Q: What does GGA-PBE give for Ni2Cu3 (R-3m)?
A: The atomic volume is 11.4 A^3/atom.

Task: estimate the GGA-PBE result for L12 lanthanum tristannide.
Answer: atomic volume 27.9 A^3/atom
Experiment gives it a volume of 27.34 Å³/atom (diffraction).

Task: estimate the GGA-PBE result for Ca2WN2 (010) (C2/m) (7.8 Å thick film).
Answer: workfunction 3.11 eV

Task: estimate the GGA-PBEsol result for the (010) surface of diaspore (HAlO2) (Pnma) (5.7 Å film).
Answer: surface energy per unit area 1.58 J/m2
In experiments on HAlO2 (boehmite, Cmcm), the mean surface energy is 0.5 J/m² (surface enthalpy).

Q: What does rSCAN give for ordered AlAs0.5P0.5 (11-20) (P3m1) (3.9 Å thick film)?
A: The ionization energy is 6.13 eV.

Q: What does GGA-PBE give for Zr3Mn8Al (P3m1)?
A: The mean density of states in a window of roughly ±0.4 eV centred on EF is 1.238 states/eV per atom, the DOS spin polarization near EF is 8.63 % and the max. atomic spin moment ms is 1.355 μ_B.

Task: estimate the r²SCAN result for argutite (germania).
Answer: calculated min. direct gap 2.282 eV
In the lab, GeO2 (P42/mnm) shows an optical gap of 5.35 eV (rutile, direct-allowed transition).

Q: What does GGA-PBEsol give for MgGeSi2N4 (I-4) (remark: doubtful: it includes the strain energy of another functional's geometry)?
A: The mixing enthalpy with respect to I-42d MgSiN2 and I-42d GeSiN2 is 35.19 meV per atom.